Simulation summary

Task: estimate the GGA-PBEsol result for ordered In$_{0.6}$Al$_{0.4}$P (Imm2).
Answer: theoretical minimum vertical band gap 1.418 eV
Measurements on In0.6Al0.4P (alloy, P63mc) find a band gap of 2.23 eV (nanostructure, 300 K, photoluminescence).

Q: What does AM05 give for KLiTlSb (R3m) (cell parameters taken from RbLiTlSb)?
A: The theoretical minimum vertical band gap is 1.020 eV.

Task: estimate the vdW-DF result for PbGe$_4$SiN$_8$ (R3m).
Answer: theoretical minimum vertical band gap 0.877 eV

Q: What does r²SCAN give for Zn$_3$TeS$_2$ (I2$_1$2$_1$2$_1$) (+3% isotropic strain within the (001) plane)?
A: The theoretical minimum vertical band gap is 1.254 eV.

Q: What does HSE give for InGa$_4$PAs$_4$ (R3m) (P = 2 GPa)?
A: The theoretical minimum vertical band gap is 1.069 eV.

Q: What does rVV10 give for Al$_2$S$_2$IBr (Cm) (+2.4% shear, axes [010] and [100])?
A: The theoretical minimum vertical band gap is 1.706 eV.

Task: estimate the HSE result for ordered Sn$_{0.25}$Si$_{0.25}$Ge$_{0.5}$ (Pmm2) (P = 4.5 GPa).
Answer: theoretical minimum vertical band gap 0.723 eV

Task: estimate the r²SCANh+SOC result for LaTaO$_4$ (lanthanum tantalate) (I4$_1$/a).
Answer: theoretical minimum vertical band gap 6.277 eV

Task: estimate the HISS result for K3Sc3Se2STe3 (Cm) (-0.8% uniaxial strain along [100]).
Answer: theoretical minimum vertical band gap 2.720 eV

Q: What does optPBE-vdW give for LiBSnO$_4$ (I$\bar{4}$)?
A: The theoretical minimum vertical band gap is 3.012 eV.

Q: What does PBEsol+D3(BJ) give for RbLiZnS$_2$ (C2/c)?
A: The theoretical minimum vertical band gap is 2.616 eV.

Task: estimate the HISS result for PbGe$_5$Si$_2$ (Pmm2) (remark: doubtful).
Answer: theoretical minimum vertical band gap 0.851 eV

Q: What does GW (G0W0@r²SCAN) give for wurtzite indium(III) phosphide (P6$_3$mc) (-4.5% biaxial strain in (10$\bar{1}$0), no Poisson relaxation)?
A: The theoretical minimum vertical band gap is 1.819 eV.
Measurements on InP (P63mc) find a band gap of 1.42 eV (nanostructure, 300 K, photoluminescence).

Q: What does r²SCAN give for ZrSiC2 (Pmn21) (on the lattice of TiSiC2)?
A: The theoretical minimum vertical band gap is 0.707 eV.

Q: What does r²SCAN+rVV10 give for SrZnAsI (R-3m)?
A: The theoretical minimum vertical band gap is 0.753 eV.

Task: estimate the HSE result for Na$_3$Sr$_3$AsSb$_2$ (P$\bar{6}$2m).
Answer: theoretical minimum vertical band gap 1.611 eV

Q: What does GGA-PBEsol give for chalcopyrite zinc germanium nitride?
A: The theoretical minimum vertical band gap is 1.606 eV.
Measurements on ZnGeN2 (Pna21) find a band gap of 3.2 eV (powder, diffuse reflectance at room temperature).

Task: estimate the sX-LDA result for zinc blende aluminum nitride (-1.5% axial strain in the [111] direction).
Answer: theoretical minimum vertical band gap 5.164 eV
Measurements on AlN (F-43m) find a smallest direct gap of 5.93 eV (film, spectroscopic ellipsometry).

Q: What does optB88-vdW give for Ba$_2$MgCdZn$_2$Se$_6$ (C2/m) (+1.6% biaxial strain in (010), no Poisson relaxation)?
A: The theoretical minimum vertical band gap is 1.846 eV.

Q: What does LDA (VWN) give for Al$_3$BN$_4$ (P$\bar{4}$3m) (+1% isotropic strain within the (110) plane)?
A: The theoretical minimum vertical band gap is 3.158 eV.

Task: estimate the HSE result for RbMg$_4$P$_2$As (P4/mmm) (+1.2% axial strain in the [100] direction).
Answer: theoretical minimum vertical band gap 2.125 eV, strain energy per atom 0.971 meV atom⁻¹ and uniaxial stress σ (positive in tension) 1.025 GPa

Task: estimate the HSE result for KAs$_4$O$_6$I (P6/mmm).
Answer: theoretical minimum vertical band gap 4.134 eV

Q: What does HSE give for InGa$_2$AlSb$_2$As$_2$ (Cm) (-1% axial strain in the [001] direction)?
A: The theoretical minimum vertical band gap is 0.917 eV, the strain energy per atom is 0.802 meV atom⁻¹ and the uniaxial stress σ (positive in tension) is -0.939 GPa.

Task: estimate the GGA-PBEsol result for CdGa$_2$S$_4$ (cadmium thiogallate) (I$\bar{4}$) (cell parameters taken from ZnGa$_2$S$_4$).
Answer: theoretical minimum vertical band gap 2.183 eV
Experiment gives unstrained CdGa2S4 (thiogallate, I-4) a smallest direct gap of 3.25 eV (300 K, forbidden transition, optical).